1. SbTa [P2_13], in the ScSb lattice: WC density of states N(E) averaged over approximately EF ± 0.2 eV 0.912 states/eV per atom
2. Ni2AgCu5 [Pmm2], -1% uniaxial strain along [100]: r2SCAN+rVV10 density of states N(E) averaged over approximately EF ± 0.2 eV 0.483 states/eV per atom
3. ReSe4V [Cm], pressurized to 6 GPa: r2SCAN-L density of states N(E) averaged over approximately EF ± 0.2 eV 0.362 states/eV per atom
4. CuPd2Sn4 [R-3m], +3% (11-20) biaxial strain: HSE06 hybrid DFT density of states N(E) averaged over approximately EF ± 0.2 eV 0.300 states/eV per atom, energy relative to the unstrained structure 12.87 meV/atom, average in-plane stress (tensile positive) 3.014 GPa
5. RhCo [Pm-3m]: r2SCAN meta-GGA density of states N(E) averaged over approximately EF ± 0.2 eV 0.655 states/eV per atom, average Fermi velocity 5.326 10⁵ m/s, spin polarization near the Fermi level -76.04 %, maximum atom-resolved spin moment 2.248 μ_B
6. GePt3 [I4/mcm], pressurized to 9 GPa: GGA-PBEsol (remark: doubtful: the average over energy may be far from the value at the Fermi level itself, and can even change the other way) density of states N(E) averaged over approximately EF ± 0.2 eV 0.237 states/eV per atom
7. Al2CrFe5 [I4/mmm], +2.4% uniaxial deformation along [001]: MS1 density of states N(E) averaged over approximately EF ± 0.2 eV 0.473 states/eV per atom, spin polarization near the Fermi level 74.10 %, maximum atom-resolved spin moment 2.658 μ_B
8. L10 FeNi [P4/mmm], pressurized to 8 GPa: r2SCAN meta-GGA density of states N(E) averaged over approximately EF ± 0.2 eV 0.560 states/eV per atom, average Fermi velocity 5.413 10⁵ m/s, spin polarization near the Fermi level -53.81 %, maximum atom-resolved spin moment 2.839 μ_B; vs observed: FeNi (alloy, Fm-3m) at ambient pressure: ordered moment 2.6 μB (for Fe, neutron diffuse scattering)
9. CoLa6Sn2 [P-62m], +1.5% (0001) biaxial strain, out-of-plane dimension fixed: GGA-PBEsol density of states N(E) averaged over approximately EF ± 0.2 eV 1.329 states/eV per atom, energy relative to the unstrained structure 4.638 meV/atom, average in-plane stress (tensile positive) 1.566 GPa
10. TaHf2S3Se3 [Cm]: r2SCAN+rVV10 density of states N(E) averaged over approximately EF ± 0.2 eV 0.315 states/eV per atom
11. Ag2MgY [P6_3/mmc], in the MgYCu2 lattice: r2SCAN meta-GGA density of states N(E) averaged over approximately EF ± 0.2 eV 0.631 states/eV per atom
12. MoSe2Te2Zr [P-3m1]: DFT-LDA (remark: doubtful) density of states N(E) averaged over approximately EF ± 0.2 eV 0.572 states/eV per atom
13. MoNb7 [P4/mmm], -1.5% (110) biaxial strain: optB86b-vdW density of states N(E) averaged over approximately EF ± 0.2 eV 1.274 states/eV per atom
14. Co [Pm-3n]: DFT-LDA density of states N(E) averaged over approximately EF ± 0.2 eV 1.312 states/eV per atom, spin polarization near the Fermi level -74.91 %, maximum atom-resolved spin moment 1.653 μ_B; vs observed: Co (P63/mmc): ordered moment 1.71 μB (powder, for Co)
15. ordered NbW0.5Mo0.5 [Fm-3m]: HSE06 hybrid DFT density of states N(E) averaged over approximately EF ± 0.2 eV 0.522 states/eV per atom, average Fermi velocity 8.967 10⁵ m/s
16. Ni3Te4 [C2/m]: GGA-PBEsol density of states N(E) averaged over approximately EF ± 0.2 eV 0.558 states/eV per atom
17. IrMo3Ta4 [Pmmm]: WC density of states N(E) averaged over approximately EF ± 0.2 eV 0.567 states/eV per atom
18. LaMgNi2Sb2 [P-3m1]: r2SCAN meta-GGA density of states N(E) averaged over approximately EF ± 0.2 eV 0.508 states/eV per atom
19. Se3Ta2 [P2_1/m], +1.5% (001) biaxial strain: HSE06 hybrid DFT density of states N(E) averaged over approximately EF ± 0.2 eV 0.273 states/eV per atom, energy relative to the unstrained structure 2.517 meV/atom, average in-plane stress (tensile positive) 1.543 GPa
20. AlCr4Mo [F-43m], +1.5% uniaxial deformation along [110], cell otherwise fixed: MS1 density of states N(E) averaged over approximately EF ± 0.2 eV 0.525 states/eV per atom, energy relative to the unstrained structure 3.225 meV/atom, applied uniaxial stress (σ > 0 for tension) 5.477 GPa
21. AlMoN2 [P-3m1]: optB86b-vdW density of states N(E) averaged over approximately EF ± 0.2 eV 0.292 states/eV per atom, average Fermi velocity 6.119 10⁵ m/s
22. CaCuO2 [Cmmm], pressurized to 4 GPa: vdW-DF2 density of states N(E) averaged over approximately EF ± 0.2 eV 0.273 states/eV per atom
23. CuMn7N2 [P4/mmm]: LAK density of states N(E) averaged over approximately EF ± 0.2 eV 0.499 states/eV per atom, spin polarization near the Fermi level -51.02 %, maximum atom-resolved spin moment 3.909 μ_B
24. ordered Sc3Te0.5Se0.5 [Amm2], +3% (001) biaxial strain: GGA-PBEsol (remark: doubtful: the average over energy may be far from the value at the Fermi level itself, and can even change the other way) density of states N(E) averaged over approximately EF ± 0.2 eV 1.232 states/eV per atom